First-principles data

DFT (LDA) run on trigonal TiWN (P31m, no. 157), -1.2% (0001) biaxial strain finished: D(E) averaged from about 0.2 eV below to about 0.2 eV above E_F = 0.418 states/eV per atom
MS2 run on monoclinic Y3InN4 (C2/m, no. 12), C2/m configuration, 42% heteroatomic pairs finished: theoretical electronic band gap = 1.30 eV
DFT (LDA) run on rhombohedral Ti2CO (R-3m, no. 166) finished: D(E) averaged from about 0.2 eV below to about 0.2 eV above E_F = 0.437 states/eV per atom, Fermi velocity averaged over the Fermi surface = 4.482 10⁵ m/s
WC run on TiVO4 (I-4m2), started as F222 finished: theoretical electronic band gap = 0.00 eV
PET-OMat-S (machine-learned potential) run on InGaAlN3 (Cm) finished: θ_D^el = 563.8 K
DFT (PBEsol) run on MgZnO2 (R-3m), -1% uniaxial strain along [0001] finished: low-frequency dielectric constant = 15.8
hybrid DFT (HSE06) run on In2AlP3 (P3m1), -1.6% uniaxial strain along [0001] finished: theoretical E_g^dir = 2.010 eV
DFT (PBE) run on rhombohedral NaLiNb2O6 (R3, no. 146) finished: length of lattice vector a = 5.393 Å, c lattice constant = 14.00 Å, density = 4.402 g cm⁻³, average nearest-neighbor distance = 1.960 Å, shortest O–X distance (X in the first shell) = 1.885 Å, longest center-to-vertex distance in the O coordination polyhedron = 1.886 Å
DFT (r2SCAN) run on rhombohedral VCl3 (R-3, no. 148) (remark: not the ground state) finished: net magnetic moment μ = 0.00 μB per atom
SevenNet-0 (machine-learned potential) run on rhombohedral TiZr2Al (R-3m, no. 166), uniaxial strain ε = -1.6% along [11-20] finished: average volume per atom = 20.1 A^3/atom
DFT (PBEsol) run on orthorhombic La2TiO5, uniaxial strain ε = +2.4% along [100] finished: average volume per atom = 15.3 A^3/atom [experiment: unstrained La2TiO5 (Pnma): volume = 15.32 Å³/atom (diffraction)]
PET-MAD-S 1.6 (machine-learned potential) run on rhombohedral Ta2Nb3C5 (R-3m, no. 166) finished: bulk modulus B_0 = 236 GPa